Simulation summary

According to GGA-PBEsol, cubic Rb2BiCuCl6 in No. 225 has a cell volume per atom of 27.3 Å³ per atom.
According to GGA-PBE, trigonal ordered Hg0.5Mg0.5S in No. 156 (-2% uniaxial strain along [0001]) has a cell volume per atom of 24.8 Å³ per atom.
According to GGA-PBEsol, tetragonal Pt2ZnAg in No. 123 has a cell volume per atom of 14.9 Å³ per atom.
According to DFT-LDA, GdFeO3-type BiNiO3 (+1% biaxial strain in the (001) plane) has a cell volume per atom of 10.8 Å³ per atom.
At the r2SCAN meta-GGA level, monoclinic BeHg3Zn2Te6 in No. 8 shows a cell volume per atom of 30.9 Å³ per atom.
According to GGA-PBEsol, rhombohedral ordered ZnS0.5Se0.5 in No. 160 has a cell volume per atom of 20.8 Å³ per atom.
According to PET-OMAD-S (machine-learned potential), monoclinic Ta3Nb3As2P4 in No. 8 (-2% biaxial strain in the (001) plane) has a cell volume per atom of 15.7 Å³ per atom.
According to r2SCAN meta-GGA, tetragonal ordered Hf0.5Ti0.5O2 in No. 115 (at 6 GPa) has a cell volume per atom of 10.1 Å³ per atom.
According to DFT-LDA, tetragonal Sr2HfSnO6 in No. 87 has a cell volume per atom of 13.0 Å³ per atom.
At the PBE+U level, Ba2CrSbO6 in Fm-3m shows a cell volume per atom of 13.6 Å³ per atom.
According to PET-MAD-S 1.6 (machine-learned potential), hexagonal Li2AgNbO4 in No. 187 (at 12 GPa) has a cell volume per atom of 11.4 Å³ per atom.
According to PET-OMat-S+D3(BJ) (machine-learned potential), AlN (+3.6% uniaxial strain along [11-20]) has a cell volume per atom of 10.6 Å³ per atom. As measured, unstrained AlN (P63mc) has a volume of 10.43 Å³/atom (diffraction).
According to AM05, LiO in P42/mmc has a cell volume per atom of 10.7 Å³ per atom. Experiment gives LiO (P63/mmc) a volume of 8.47 Å³/atom (diffraction).
According to GGA-PBEsol, monoclinic La4AgAuCu2Se8 in No. 3 (-1.5% uniaxial strain along [010]) has a cell volume per atom of 23.3 Å³ per atom.
According to GGA-PBEsol, zinc-blende Si0.5Ge0.5 has a cell volume per atom of 21.2 Å³ per atom.
According to PET-OMAD-S (machine-learned potential), orthorhombic CuBiS2 in No. 62 has a cell volume per atom of 21.2 Å³ per atom. Experimentally, it has a volume of 21.85 Å³/atom (diffraction).
At the MACE-MPA-0 (machine-learned potential) level, orthorhombic Na2HgSiO4 in No. 20 shows a cell volume per atom of 15.1 Å³ per atom.
According to GGA-PBEsol, monoclinic Pb3ZrTi2O9 in No. 6 (+3.6% biaxial strain in the (001) plane) has a cell volume per atom of 13.8 Å³ per atom.
At the RPBE level, hcp Pd in P63/mmc shows a cell volume per atom of 15.8 Å³ per atom. In the lab, Pd (Fm-3m) shows a volume of 14.71 Å³/atom (diffraction).
According to GGA-PBE, hexagonal MgGeN2 in No. 187 has a cell volume per atom of 11.3 Å³ per atom.
At the PBE+U level, monoclinic Ba6Ru2CoO12 in No. 8 shows a cell volume per atom of 15.8 Å³ per atom.
At the GGA-PBE level, Ba2AsTaO6 in Fm-3m shows a cell volume per atom of 14.6 Å³ per atom.
According to GGA-PBEsol, rhombohedral Lu2ScAlO6 in No. 148 has a cell volume per atom of 11.2 Å³ per atom.
At the SevenNet-l3i5 (machine-learned potential) level, HgBa2MnO4 in P4/mmm shows a cell volume per atom of 18.6 Å³ per atom.
According to PBE+D3(BJ), monoclinic LaYC2I2 in No. 8 (+2.4% biaxial strain in the (001) plane) has a cell volume per atom of 26.5 Å³ per atom.
According to WC, 15R-ZnS in No. 160 has a cell volume per atom of 19.7 Å³ per atom. Measurements on ZnS (R3m) find a volume of 19.85 Å³/atom (15-layer polytype, diffraction).
According to PET-MAD-S 1.6 (machine-learned potential), trigonal ordered Ga0.75Al0.25As in No. 156 (at 3 GPa) has a cell volume per atom of 21.9 Å³ per atom.
According to DFT-LDA, tetragonal Ge5Sn in No. 119 (+0.75% uniaxial strain along [001]) has a cell volume per atom of 24.5 Å³ per atom.
At the SevenNet-l3i5 (machine-learned potential) level, orthorhombic MnS2 in No. 58 shows a cell volume per atom of 14.2 Å³ per atom. Experimentally, MnS2 (Pa-3) has a volume of 18.76 Å³/atom (diffraction).
According to PET-OMAD-S (machine-learned potential), hexagonal KYCu10 in No. 191 has a cell volume per atom of 14.7 Å³ per atom.
According to GGA-PBE, rutile WO2 has a cell volume per atom of 11.1 Å³ per atom. Experimentally, WO2 (P21/c) has a volume of 11.09 Å³/atom (diffraction).
At the PET-MAD-S 1.6 (machine-learned potential) level, orthorhombic Ge2SiC in No. 25 (at 6 GPa) shows a cell volume per atom of 15.9 Å³ per atom.